Simulation summary

DFT-PBEsol run on cubic Mg-Zr-Ir-In compound MgZrIrIn (space group F-43m) (remark: without LO-TO splitting) finished: highest zone-center phonon frequency = 295 cm⁻¹
DFT (LDA) run on Ge2Bi2Se5, sheet, +1% biaxial strain in its plane finished: hole mass (harmonic mean over directions) = 0.723 m_e, energy relative to the unstrained cell = 1.433 meV/atom, mean in-plane stress, positive in tension = 1.587 N/m
DFT-r2SCAN run on TiAl3-type Pd3In (space group I4/mmm), +3% uniaxial strain along [100] finished: lattice constant c = 7.365 Å, density = 11.14 g/cm³, mean distance to the nearest neighbour = 2.765 Å, shortest distance from Pd to its first shell of neighbours = 2.763 Å, longest distance from Pd to its first shell of neighbours = 2.965 Å, mean transverse strain = -1.119 % [measured: unstrained Pd3In (I4/mmm): a = 4.1, c = 7.476 Å]
SevenNet-l3i5 (machine-learned potential) run on orthorhombic ordered Sr0.5Ca0.5Se2 (space group Cmmm) finished: energy relative to the C2/m order = -2.198 meV/atom
DFT (LDA) run on orthorhombic La2CoO4 (lanthanum cobalt oxide) (space group Cmce) finished: net magnetic moment = 0.25 μB per atom
DFT (LDA) run on tetragonal Ti-Co-Ag compound Ti5Co4Ag (space group P4/mmm) finished: density of states within about 0.2 eV of the Fermi level = 1.366 states/eV per atom, spin polarisation near the Fermi level = 2.05 %, largest spin moment on one atom = 0.267 μB
DFT-HSE06 run on NiAs-type PtSn (space group P63/mmc) finished: formation energy = -0.71 eV per atom [measured: formation enthalpy = -117 kJ/mol (NiAs type, 298 K)]
optPBE-vdW run on monoclinic TiSb3P (space group Pm), +3% uniaxial strain along [010], other dimensions held (remark: doubtful) finished: energy relative to the unstrained cell = 6.068 meV/atom
DFT-r2SCAN run on monoclinic In2Ga2GeO8 (space group C2/m), -2% biaxial strain in the (001) plane (remark: doubtful) finished: hole mass (harmonic mean over directions) = 4.250 m_e
PET-OMat-S (machine-learned potential) run on rhombohedral Sc-Pd-Cu-Ni compound ScPdCu3Ni (space group R3m) finished: volume = 13.5 Å³ per atom
SevenNet-l3i5+D3(BJ) (machine-learned potential) run on Sb8S9 (space group R-3m), -1.6% uniaxial strain along [1-100] finished: energy relative to the unstrained cell = 0.765 meV/atom, uniaxial stress, positive in tension = -0.620 GPa
DFT-r2SCAN run on trigonal Ba2SrAl2SnO9 (space group P-3m1), +2.25% biaxial strain in the (0001) plane finished: strain normal to the (0001) plane = -1.375 %